Simulation summary

4H-SZn (P63mc configuration 2 prior to optimization) was studied in MACE-MPA-0 (machine-learned potential), where its volume per atom equals 20.2 Å³ per atom. In the lab, SZn (P63mc) shows a volume of 19.81 Å³/atom (4-layer polytype, diffraction).
Within DFT (LDA), AlLiS2 (R-3m) is found to have a volume per atom of 15.2 Å³ per atom.
Within r2SCAN+D3(BJ), Mo2Se3Te5W2 (Pm) (biaxially strained by +1.5% in the (001) plane, cell otherwise fixed) is found to have an average nearest-neighbor distance of 2.657 Å, a minimum first-shell distance around Mo of 2.533 Å and a largest Mo–ligand distance in the first coordination shell of 2.901 Å.
HI2MgNa (P2/m) was studied in PBE+D3(BJ), where its formation energy equals -0.95 eV per atom.
SSb4SeTe4 (C2/m) (P = 4 GPa) was studied in PBE+D3(BJ), where its volume per atom equals 26.9 Å³ per atom.
W2MoCrC4 (Pmm2) was studied in MACE-MPA-0 (machine-learned potential) (remark: without LO-TO splitting), where its highest Γ-point phonon frequency equals 638 cm-1.
Within rVV10, Ge2Te5V2 (P-3m1) is found to have a volume per atom of 27.2 Å³ per atom.
Within PET-OMat-S+D3(BJ) (machine-learned potential), B4N3P (P-6m2) (remark: without LO-TO splitting) is found to have a highest Γ-point phonon frequency of 1633 cm-1.
Within DFT-PBE, brookite O2Ti (Pbca) is found to have a directional harmonic mean hole mass ⟨1/m_h*⟩⁻¹ of 1.472 m₀. Experimentally, O2Ti (anatase, I41/amd) has a hole mass of 0.8 m_e (298 K).
Within HSE06@PBE, AlBGaN3 (P3m1) is found to have a calculated electronic band gap of 4.58 eV.
Within DFT (LDA), a free-standing 2D crystal of SeTeW (remark: doubtful: it includes the strain energy of another functional's geometry) is found to have a formation energy of -0.28 eV per atom.
CrNaS4Te (P2/m) was studied in PET-OMat-S (machine-learned potential), where its volume per atom equals 23.9 Å³ per atom.
AlGa2InO6 (R3) ([0001], [11-20] shear strain component = +2.25%) was studied in MACE-MPA-0 (machine-learned potential), where its E(ε) − E(0) equals 1.194 meV atom⁻¹ and its τ equals 1.635 GPa.
Within EAM (force field), CoCuFe3Pd (Amm2) is found to have a volume per atom of 12.3 Å³ per atom.
Within TASK, AlAs3Ga2 (P3m1) (under biaxial strain of -2.4% in the (10-10) plane) is found to have a calculated direct gap E_g,dir of 1.596 eV.
SrMg3 (P63/mmc) (+0.75% biaxial strain in the (0001) plane) was studied in DFT-PBEsol (remark: doubtful), where its E(ε) − E(0) equals 0.356 meV atom⁻¹.
antiperovskite CFe3Zn was studied in DFT-PBEsol, where its magnetic moment equals 0.81 μB per atom.
Within DFT-PBEsol, Ca4Mg7Zn (Amm2) (under biaxial strain of +1% in the (001) plane) is found to have a volume per atom of 26.7 Å³ per atom.
Within DFT-PBEsol, Si4Ti3W (Pmm2) (under biaxial strain of -1% in the (010) plane) is found to have a mean density of states in a window of roughly ±0.2 eV centred on E_F of 0.467 states/eV per atom, an E(ε) − E(0) of 2.264 meV atom⁻¹ and a mean in-plane stress (negative in compression) of -2.612 GPa.
GeLi4O10SiZr2 (P-4m2) (using the Li4Ti2SiGeO10 cell parameters) was studied in DFT-PBEsol, where its average nearest-neighbor distance equals 1.799 Å and its mean first-shell distance at the Zr site equals 1.897 Å.
Within DFT (LDA), CoFe2Ni (P2/m) (uniaxial strain ε = +1% along [010]) is found to have a mean density of states in a window of roughly ±0.2 eV centred on E_F of 0.939 states/eV per atom, a Fermi-surface average of v_F of 2.815 10⁵ m/s, a spin polarisation near the Fermi level of -66.85 % and a maximum local spin moment of 2.678 μB.
Within DFT (LDA), B1 PbSe (remark: without LO-TO splitting) is found to have a highest Γ-point phonon frequency of 27 cm-1. In experiments on it, the zone-centre TO phonon is 5.4 meV (far-infrared reflection).
Within DFT-PBEsol, Cd7ZnS8 (P3m1) (+1.6% biaxial strain in the (11-20) plane) is found to have a lattice strain perpendicular to the (11-20) planes of -1.729 %.
Within DFT-r2SCAN, HfPtSi (Pnma) is found to have a volume per atom of 16.0 Å³ per atom. When HfPtSi (Pnma) is measured, the volume is 15.91 Å³/atom (diffraction).
K5NaTe3 (P-62m) was studied in HSE06@PBE, where its calculated electronic band gap equals 1.76 eV.
Within PET-OMat-S (machine-learned potential), BrCaCsI2 (Pmmm) is found to have a volume per atom of 44.2 Å³ per atom.
CsRbBi2F8 (P2/m) (-0.5% biaxial strain in the (010) plane) was studied in DFT-PBEsol (remark: doubtful), where its directional harmonic mean hole mass ⟨1/m_h*⟩⁻¹ equals 2.000 m₀.
Within DFT-r2SCAN, O7ScSi2Y (C2/c) (C2 ordered phase, 33% dissimilar pairs) is found to have a crystal density of 3.709 g/cm³, an average nearest-neighbor distance of 1.722 Å, a lattice parameter along the a axis of 10.27 Å, a cell parameter along the b axis of 8.786 Å, a length of lattice vector c of 6.717 Å and an interaxial angle β in the conventional cell of 116.9 deg.
BiLi2NPb (P4mm) was studied in vdW-DF-cx, where its volume per atom equals 19.2 Å³ per atom.
Within BLYP, AgCl2Na (P4/mmm) is found to have a volume per atom of 24.0 Å³ per atom.
GeSi3Zr4 (P2/m) (using the Ti4Si3Ge cell parameters) was studied in DFT-PBE, where its mean density of states in a window of roughly ±0.2 eV centred on E_F equals 0.352 states/eV per atom.
Within MACE-MPA-0 (machine-learned potential), CoGeHfSi (Pm) is found to have a softest optical mode frequency at q = 0 (negative if unstable) of 69.12 cm-1.